Simulation summary

Crystal & Space group & Case & Method & Remark & Result & measured \\
\hline
half-Heusler ScRhTe & - & Pd$_{\mathrm{Rh}}$, substitution level 1/8 & SG4 & - & calculated largest gap near E$_F$ 0.341 eV; calculated occupied-unoccupied gap 0.000 eV & - \\
CaAl2O4 & P21/m & Hf substituting for Al (site 2 of 2), 1 in 8 & HSE06 & - & calculated largest gap near E$_F$ 5.249 eV; calculated occupied-unoccupied gap 0.907 eV; total spin moment per cell 1 μB; largest local spin magnetic moment μ$_{spin}$ 0.113 μB & - \\
CaTlTeI & - & free-standing 2D crystal & HSE06 & - & calculated largest gap near E$_F$ 2.979 eV; calculated occupied-unoccupied gap 2.979 eV & - \\
In$_4$Ga$_2$P$_3$As$_3$ & Pm, No. 6 & neutral Ga$_{\mathrm{In}}$ (site 1 of 4), 24 atoms/cell & HSE06 & - & calculated largest gap near E$_F$ 0.907 eV; calculated occupied-unoccupied gap 0.907 eV & - \\
RbGdTe4 & P4/nbm & Sr substituting for Gd, 1 in 4 & r2SCAN & - & calculated largest gap near E$_F$ 0.341 eV; calculated occupied-unoccupied gap 0.000 eV & - \\
GaTaO$_4$ (gallium orthotantalate) & I4$_1$md, No. 109 & neutral Ta$_{\mathrm{Ga}}$, 48 atoms/cell & HSE06 & - & calculated largest gap near E$_F$ 2.926 eV; calculated occupied-unoccupied gap 1.165 eV & undoped GaTaO4 (P2/c): band gap 4.61 eV (powder, diffuse reflectance) \\
GaAlO$_3$ (gallium aluminum oxide) & Cm, No. 8 & N$_{\mathrm{O}}$ (site 1 of 9), substitution level 1/27 & HISS & - & calculated largest gap near E$_F$ 4.609 eV; calculated occupied-unoccupied gap 4.609 eV; total spin moment per cell 1 μB; largest local spin magnetic moment μ$_{spin}$ 0.680 μB & GaAlO3 (alloy, R-3c): band gap 6.45 eV (film, XPS energy-loss onset) \\
SrPb$_2$O$_2$Cl$_2$ & C2/m, No. 12 & neutral Pb$_{\mathrm{Sr}}$, 28 atoms/cell & HSE06 & - & calculated largest gap near E$_F$ 3.143 eV; calculated occupied-unoccupied gap 3.143 eV & - \\
Y$_3$Sc$_2$InN$_6$ (yttrium scandium indium nitride) & P2/m, No. 10 & neutral In$_{\mathrm{Sc}}$, 24 atoms/cell & HSE06 & - & calculated largest gap near E$_F$ 1.892 eV; calculated occupied-unoccupied gap 1.892 eV & - \\
Ca2SnS4 & Ama2 & - & DSH & - & calculated largest gap near E$_F$ 4.269 eV; calculated occupied-unoccupied gap 4.269 eV & Ca2SnS4 (orthorhombic): band gap 2.32 eV \\
HfS$_3$ (hafnium trisulphide) & P2$_1$/m, No. 11 & - & rev-vdW-DF2 & - & calculated largest gap near E$_F$ 1.177 eV; calculated occupied-unoccupied gap 1.177 eV & optical gap 2.8 eV (ZrSe3 type, optical absorption) \\
Sr$_3$NiPbO$_6$ (strontium nickel lead oxide) & R$\bar{3}$c, No. 167 & - & PBEsol & doubtful & calculated largest gap near E$_F$ 0.258 eV & - \\
Ba4SeTe3 & Pmmm & - & HSE12 & - & calculated largest gap near E$_F$ 2.593 eV; calculated occupied-unoccupied gap 2.593 eV & - \\
ordered CdSe$_{0.5}$Te$_{0.5}$ & Pm, No. 6 & neutral V$_{\mathrm{Cd}}$ (site 4 of 6), 24 atoms/cell & PBEsol & - & calculated largest gap near E$_F$ 0.522 eV; calculated occupied-unoccupied gap 0.000 eV & - \\
ordered YSc$_{0.5}$In$_{0.5}$N$_2$ & C2/m, No. 12 & Cd$_{\mathrm{In}}$, substitution level 1/4 & r2SCAN & - & calculated largest gap near E$_F$ 1.384 eV; calculated occupied-unoccupied gap 0.000 eV & - \\
ordered Mg$_{0.25}$Cd$_{0.5}$Hg$_{0.25}$Te & P3m1, No. 156 & neutral V$_{\mathrm{Te}}$ (next to 1 Hg and 3 Mg), 32 atoms/cell & PBEsol & - & calculated largest gap near E$_F$ 0.656 eV; calculated occupied-unoccupied gap 0.656 eV & - \\
Sr$_3$ScRhO$_6$ (strontium scandium rhodium oxide) & R$\bar{3}$c, No. 167 & Ba$_{\mathrm{Sr}}$, substitution level 1/12 & MS-PBEl & - & calculated largest gap near E$_F$ 2.868 eV; calculated occupied-unoccupied gap 2.868 eV & - \\
RbKNaSb (rubidium potassium sodium antimonide) & F$\bar{4}$3m, No. 216 & neutral V$_{\mathrm{K}}$, 32 atoms/cell & HSE06 & doubtful: the k-mesh, or the interpolation on it, may be too coarse & calculated largest gap near E$_F$ 1.064 eV & - \\
CuBC$_4$N$_4$ (copper(I) tetracyanoborate) & P$\bar{4}$3m, No. 215 & Bi$_{\mathrm{Cu}}$, substitution level 1/4 & PBEsol & - & calculated largest gap near E$_F$ 1.389 eV; calculated occupied-unoccupied gap 1.174 eV & - \\
Ca$_2$LaFeO$_6$ (calcium lanthanum iron oxide) & R$\bar{3}$, No. 148 & Mn$_{\mathrm{Fe}}$, substitution level 1/4 & HSE06 & not the ground state & calculated largest gap near E$_F$ 1.506 eV; calculated occupied-unoccupied gap 0.310 eV; total spin moment per cell 13 μB; largest local spin magnetic moment μ$_{spin}$ 2.864 μB & - \\
PdSi$_3$P$_4$ & I$\bar{4}$2m, No. 121 & Ga$_{\mathrm{Si}}$ (site 1 of 2), substitution level 1/12 & r2SCAN & - & calculated largest gap near E$_F$ 0.332 eV; calculated occupied-unoccupied gap 0.000 eV & - \\
orthorhombic magnesium germanium nitride & - & - & DD-RSH-CAM & - & calculated largest gap near E$_F$ 4.918 eV; calculated occupied-unoccupied gap 4.918 eV & MgGeN2 (Pna21): band gap 4.28 eV (film, optical transmittance) \\
Na$_5$NpO$_6$ (sodium neptunium oxide) & C2/m, No. 12 & - & PBEsol & - & calculated largest gap near E$_F$ 1.338 eV; calculated occupied-unoccupied gap 1.338 eV & - \\
ordered Zr$_{0.5}$Ti$_{0.5}$FeIrAl & P$\bar{4}$m2, No. 115 & - & GW (G0W0 from r²SCAN) & - & calculated largest gap near E$_F$ 0.917 eV; calculated occupied-unoccupied gap 0.917 eV & - \\
zircon-type bismuth vanadium tetraoxide & - & Co$_{\mathrm{Bi}}$, 12.5% Co doping & r2SCAN & - & calculated largest gap near E$_F$ 1.074 eV; calculated occupied-unoccupied gap 1.074 eV & - \\
Ga$_2$B$_4$As$_3$Sb$_3$ & P3m1, No. 156 & Al$_{\mathrm{B}}$ (site 3 of 4), substitution level 1/12 & r2SCAN & - & calculated largest gap near E$_F$ 0.233 eV; calculated occupied-unoccupied gap 0.233 eV & - \\
TeO$_3$ (tellurium(VI) oxide) & R$\bar{3}$c, No. 167 & Ta$_{\mathrm{Te}}$, 6.25% Ta doping & r2SCAN & - & calculated largest gap near E$_F$ 2.016 eV; calculated occupied-unoccupied gap 0.000 eV & undoped TeO3 (VF3-type rhombohedral (phase I, beta-TeO3), R-3c): band gap 3.25 eV (powder) \\
ferroelectric LiNbO3 & R3c & Rh substituting for Li, 1 in 14 & HSE12s & - & calculated largest gap near E$_F$ 2.660 eV; calculated occupied-unoccupied gap 2.660 eV; total spin moment per cell 2 μB; largest local spin magnetic moment μ$_{spin}$ 1.659 μB & undoped LiNbO3 (R3c): band gap 3.97 eV (optical absorption edge) \\
ordered CdS$_{0.6}$Se$_{0.4}$ & C2, No. 5 & neutral V$_{\mathrm{Cd}}$ (site 1 of 3), 30 atoms/cell & r2SCAN & - & calculated largest gap near E$_F$ 1.336 eV; calculated occupied-unoccupied gap 1.336 eV & - \\
NbBr$_2$I$_2$ & Immm, No. 71 & Cl$_{\mathrm{Br}}$, substitution level 1/12 & r²SCAN+D3(BJ)-ATM & - & calculated largest gap near E$_F$ 1.068 eV; calculated occupied-unoccupied gap 1.068 eV & - \\
cubic spinel cadmium indium oxide & - & Ga$_{\mathrm{In}}$, 25% Ga doping & HISS & - & calculated largest gap near E$_F$ 3.652 eV; calculated occupied-unoccupied gap 3.652 eV & - \\
Ag$_3$PS$_4$ (silver orthothiophosphate) & Pmn2$_1$, No. 31 & Ta$_{\mathrm{Ag}}$ (site 1 of 2), substitution level 1/12 & SCAN+rVV10 & - & calculated largest gap near E$_F$ 0.791 eV; calculated occupied-unoccupied gap 0.791 eV & undoped Ag3PS4 (Pmn21): optical gap 2.43 eV (at room temperature, by diffuse reflectance) \\